DFT results

Re4Sr7O19 (space group C2/m, monoclinic) | r2SCAN | m_e* along b: 0.90 mₑ | CB effective mass m_e* at 5° from the a* direction: 9.1 mₑ | effective mass of electrons at an angle of 5° to the crystallographic c axis: 16 mₑ
Sn6Ir4Ba (space group I-42m, tetragonal) | r2SCAN | Ba 5p orbital occupancy per atom: 5.9 | barium 5p band centre (filled states only, Fermi level at zero): -13.55 eV | Ir 5d orbital occupancy per atom: 8.2 | iridium 5d band centre (filled states only, Fermi level at zero): -3.20 eV | Sn 5s orbital occupancy per atom: 1.5 | tin 5s band centre (filled states only, Fermi level at zero): -8.06 eV
AuCuPtPd (space group P4mm, tetragonal) | r2SCAN | volume: 14.8 A^3/atom
YbLa2H8 (space group Immm, orthorhombic) | r2SCAN | average volume of lanthanum atoms by Bader partitioning: 19.9 Å^3 | average volume of ytterbium atoms by Bader partitioning: 15.9 Å^3 | average volume of hydrogen atoms by Bader partitioning: 8.6 Å^3
Ga5Zn12Ca2 (space group R-3m, rhombohedral) | r2SCAN | ε″ (interband, 3 eV): 14 | ε″ (interband, 5 eV): 3.5
RbUB2O6 (space group R-3, rhombohedral) | r²SCAN+U shifted to the HSE06 gap | zero-frequency electronic refractive index: 1.75 | high-frequency dielectric constant: 3.07 | real refractive index (589 nm): 1.78 | long-wavelength birefringence: 0.131 | birefringence at a wavelength of 589 nm: 0.144 | V_d: 34
cobalt aluminate spinel | r²SCAN+U | elastic tensor component C11: 294 GPa | elastic tensor component C12: 170 GPa | elastic tensor component C44: 138 GPa; vs measured: C11 290.5 GPa (single crystal, ultrasonic), C12 170.3 GPa (single crystal, ultrasonic), C44 138.6 GPa (single crystal, ultrasonic)
β-vanadium pentoxide | r²SCAN+rVV10 | conduction-band mass along the layers: 0.79 mₑ | density of states effective mass for electrons: 2.6 mₑ | effective conduction band density of states (300 K): 1.1e+20 per cm³ | energy offset of the second conduction band from the first: 0.07 eV | effective mass (holes): 3.6 mₑ | in-plane hole mass: 3.3 mₑ
La4Sn2O (space group P21/m) | r2SCAN (remark: metallic, and in good metals electrons carry most of the heat) | bulk/shear modulus ratio: 2.13 | v_l: 3.53 km s⁻¹ | shear-wave speed c_s: 1.90 km s⁻¹ | average elastic wave velocity v_m: 2.12 km s⁻¹ | Debye temp.: 202 K | κ_min: 0.42 W/m-K
GaZn3Sc4 (space group R-3m, rhombohedral) | r2SCAN (remark: metallic, and in good metals electrons carry most of the heat) | κ_e (Wiedemann–Franz, 300 K): 28 W/m-K | bulk/shear modulus ratio: 1.62 | v_l: 5.52 km s⁻¹ | shear-wave speed c_s: 3.21 km s⁻¹ | average elastic wave velocity v_m: 3.56 km s⁻¹ | Debye temp.: 401 K | κ_min: 0.95 W/m-K
Ag2Rh2Ba7 (space group P-1, triclinic) | r2SCAN | EFG tensor eigenvalue V_zz for Rh: -2.96 ×10²¹ V/m² | (V_xx − V_yy)/V_zz at the Rh site: 0.47 | EFG tensor eigenvalue V_zz for Ag: -6.44 ×10²¹ V/m² | (V_xx − V_yy)/V_zz at the Ag site: 0.98
Ca3SiN (space group Pm-3m) | r2SCAN | absorption cross section per unit volume of a small sphere in water from 400 to 700 nm: 8.0 μm²/μm³ | absorption cross section per unit volume of a small sphere in water from 700 to 1350 nm: 19 μm²/μm³
Ir4Ti3Mg (space group R-3m, rhombohedral) | r2SCAN | R(450 nm): 52 % | R(550 nm): 49 % | R(633 nm): 50 % | R(650 nm): 51 %
C15 Ir2Eu | r2SCAN | elastic tensor component C11: 260 GPa | elastic tensor component C12: 145 GPa | elastic tensor component C44: 76.3 GPa
SnAu14Cr (space group Amm2, orthorhombic) | r2SCAN | average Bader charge of Cr: 0.95 e | average Bader charge of Au: -0.12 e | average Bader charge of Sn: 0.69 e
C8H16N4S2 (space group C2/c, monoclinic) | r²SCAN+rVV10 | C 2p orbital occupancy per atom: 2.8 | carbon 2p band centre (filled states only, valence band top at zero): -5.80 eV | H 1s orbital occupancy per atom: 0.7 | hydrogen 1s band centre (filled states only, valence band top at zero): -6.38 eV | N 2p orbital occupancy per atom: 3.7 | nitrogen 2p band centre (filled states only, valence band top at zero): -5.74 eV
Rh3Y2La2 (space group I213, cubic) | r2SCAN | enthalpy of formation: -0.76 eV atom⁻¹
Au2Pd2Sc (space group C2/m, monoclinic) | r2SCAN | ε″ (interband, 0.5 eV): 64 | ε″ (interband, 0.75 eV): 42 | ε″ (interband, 1 eV): 27 | ε″ (interband, 1.25 eV): 18 | ε″ (interband, 1.5 eV): 18 | ε″ (interband, 2 eV): 18
Fr2NiCl4 (space group I4/mmm) | r²SCAN+U+rVV10 | avg. spin mag. moment per Ni (own + induced): 2 Bohr magnetons
Ag2In (space group C2/c) | r2SCAN | ε″ (interband, 0.5 eV): 67 | ε″ (interband, 0.75 eV): 39 | ε″ (interband, 1 eV): 26 | ε″ (interband, 1.25 eV): 21 | ε″ (interband, 1.5 eV): 18 | ε″ (interband, 2 eV): 14
AlB2-type BaGa2 (space group P6/mmm) | r2SCAN | plasma frequency: 2.97 eV | root-mean-square Fermi velocity: 3.98 ×10⁵ m/s | electrical resistivity times electron MFP: 26.0 ×10⁻¹⁶ Ω m² | minimum plasma frequency: 1.72 eV | largest intraband plasma frequency: 3.43 eV | resistivity–mean free path product along the best axis: 19.8 ×10⁻¹⁶ Ω m²
CaMg6NiO8 (space group P4/mmm) | r²SCAN+U | energy above the convex hull: 79 meV/atom | mass density: 3.88 g cm⁻³
Ta3Ti2Ge3 (space group P63/mcm, hexagonal) | r2SCAN | enthalpy of formation: -0.52 eV atom⁻¹
C4H12F10N2Th2 (space group P21/c, monoclinic) | r²SCAN+rVV10 | average electron effective mass: 26.00 mₑ